Computed values

HSE06 hybrid DFT gives Ag2 Ca1 O4 Sr1 [C2/m] a volume per atom of 14.6 Å^3/atom.

HSE06 hybrid DFT gives Cu2 S4 Sn1 Zn1 [Pmn21] (at a pressure of 8 GPa) a volume per atom of 18.4 Å^3/atom. Experimentally, Cu2 S4 Sn1 Zn1 (I-4) at ambient pressure has a volume of 20.02 Å³/atom (293 K, diffraction).

vdW-DF-cx gives Cu7 O4 Tl1 [C2/m] a hole conductivity effective mass (directional harmonic mean) of 0.451 m₀.

vdW-DF2 predicts that Cu2 Ge1 Te4 Zn1 [I-4] (at a pressure of 4.5 GPa) has a volume per atom of 28.2 Å^3/atom.

rigid-ion Morse (force field) predicts that Ca2 O3 Zn1 [P-3m1] has a polycrystalline shear modulus in the Voigt-Reuss-Hill approximation of 54.51 GPa, a modulus of elasticity (Hill average) of 143.7 GPa, a C11 of 178.8 GPa, a C12 of 112.0 GPa, a C13 of 92.95 GPa and a C33 of 232.9 GPa.

DFT (PBEsol) gives B2 In2 P1 Sb3 [P-4m2] a lowest zone-centre optic mode frequency (negative when imaginary) of 19.45 1/cm.

rev-vdW-DF2 gives Mg1 Te1 [P-3m1] (remark: doubtful) a c-axis lattice parameter of 7.026 Å.

DFT (PBEsol) gives As4 B5 Sb1 [R3m] a hole conductivity effective mass (directional harmonic mean) of 0.276 m₀.

GFN1-xTB (tight binding) gives wurtzite InN [P63mc] (+2.25% biaxial strain in the (0001) plane, other dimensions held) a strain-induced change in total energy of 9.115 meV per atom and an average in-plane stress (tensile positive) of 3.561 GPa.

r2SCAN meta-GGA predicts that ordered Sn0.4Si0.2Ge0.4 [R3m] (under biaxial strain of -2.4% in the (0001) plane) has a density of states within about 0.2 eV of the Fermi energy of 0.116 states/eV per atom, a strain-induced change in total energy of 13.68 meV per atom and an average in-plane stress (tensile positive) of -3.270 GPa.

WC gives Cr1 Pt5 [P4/mmm] a density of states within about 0.2 eV of the Fermi energy of 1.349 states/eV per atom, a spin polarization P close to the Fermi level of 7.08 % and a largest local magnetic moment (spin contribution) of 0.831 Bohr magnetons.

MACE-MPA-0 (machine-learned potential) predicts that Cd1 Mg3 Se2 Te2 [R3m] has a lowest zone-centre optic mode frequency (negative when imaginary) of 31.26 1/cm.